Simulation summary

Crystal  Symmetry  System  Functional  Remark  Result  measured
(100) SrRuSn3 surface  I4mm, tetragonal  9.6 Å thick film  GGA-PBEsol  -  work function 3.90 eV  -
Zr2TiVN4  R3m  Ni substituting for V, 1 in 4  r2SCAN+rVV10  doubtful: the cells may differ in a second way, such as a distortion that only some of them made, so their differences needn't come from the stated change  average DOS within approximately ±0.4 eV of the Fermi level 0.417 states/eV per atom  -
Bi3Sb3Se4S2Te3  P1, triclinic  -  r2SCAN+D3(BJ)  -  hole effective mass (harmonic mean over directions) 0.466 m0; Bi6Se4S2Te3–Sb6Se4S2Te3 mixing energy (P-1 endmembers as reference) -2.399 meV atom⁻¹  -
(010) LaCrSe3 surface  Pnma, orthorhombic  7.9 Å thick film  GGA-PBEsol  -  work function 4.50 eV  -
IrRh3P8  P1, triclinic  -  GW (G0W0@r2SCAN)  -  calculated bandgap 1.00 eV  -
L12 Ni3Ge  -  silicon-on-germanium substitution (SiGe), 1 of 8 replaced  HSE  doubtful: it includes the strain energy of another functional's geometry  substitution energy -0.60 eV  -
CdSn4Se5  I4, tetragonal  neutral antisite cadmium on the selenium sublattice (CdSe) (next to 2 Cd and 4 Sn), 30-atom supercell  GGA-PBEsol  -  calculated HOMO-LUMO energy gap ΔEHL 0.000 eV  -
Mg4Ir2GeSi  P-6m2  (11-20) surface, 6.3 Å film  r²SCAN  -  calculated bandgap 0.00 eV  -
CsVSSe2  P-1, triclinic  -  r2SCAN+rVV10  doubtful: it includes the strain energy of another functional's geometry  E_form -1.14 eV atom⁻¹  -
K2Sr2STe2  Immm  -  BEEF-vdW  -  average volume per atom 38.4 Å³ per atom  -
MnPt2Se6  C2/m, monoclinic  2D form, 1-layer-thick film  HLE16  -  CBM depth below vacuum 6.42 eV  -
PdPt3Te8  R-3  -  MACE-MPA-0 (machine-learned potential)  -  average volume per atom 25.2 Å³ per atom  -
La6Ag5Al  -  (010) film, about 8 Å thick ({110} on the underlying cubic axes)  r²SCAN  -  average DOS within approximately ±0.2 eV of the Fermi level 0.968 states/eV per atom  -
GaInSe3  Cmc21, orthorhombic  -  SevenNet-0+D3(BJ) (machine-learned potential)  -  Hill shear modulus 11.83 GPa; Hill Young's modulus EH 31.62 GPa; ω_max(Γ) of the simulation cell 258.0 1/cm; polycrystalline Poisson's ratio ν (Hill average) 0.337  -
Nb5Ru  P4/mmm  (110) surface, 9.1 Å film  HSE  doubtful: it includes the strain energy of another functional's geometry  surface energy γ 2.54 J m-2  -
Sc2Te3  Immm  -  GAM  -  calculated HOMO-LUMO energy gap ΔEHL 0.000 eV  -
ZnN2H4Te  P21  neutral H vacancy (site 4 of 4), 32-atom cell  r²SCAN  doubtful: differences from other cells or methods may come from unequal k-meshes, smearings or other settings  largest on-site spin moment 0.266 μB  -
(111) RhNi3 surface  Pm-3m, cubic  8.2 Å thick film  HSEsol  doubtful: the run may have ended in a false, metastable or unconverged electronic or spin state  work function 4.40 eV  -
ScInAl2N4  Pmm2, orthorhombic  lead-on-aluminum substitution (PbAl) (site 1 of 2), 1 of 8 replaced  r²SCAN  -  lattice parameter along the a axis 3.091 Å; b lattice parameter 4.472 Å; cell length c 6.206 Å; avg. dopant–NN distance (6 neighbors) 2.314 Å; volume change per atom 5.249 %  -
Ti2RuNiGe2  Pmn21, orthorhombic  -  r²SCAN  -  average DOS within approximately ±0.4 eV of the Fermi level 0.633 states/eV per atom  -
(11-20) Ba2SrAg surface  R3m, rhombohedral  6.8 Å thick film  r²SCAN  -  work function 2.45 eV  -
(110) RhNi4 surface  I4/mmm, tetragonal  5.4 Å thick film  GGA-PBEsol  -  net magnetization 0.67 μB/atom  -
Li3TaO4  P2/c, monoclinic  -  DD-r2SCANH  -  calculated largest spacing between adjacent energy levels near the Fermi level 7.215 eV; calculated HOMO-LUMO energy gap ΔEHL 7.215 eV  Li3TaO4 (alloy, Fm-3m): band gap = 4.65 eV
Ir7Al  Immm, orthorhombic  -  HSE  -  calculated bandgap 0.00 eV  -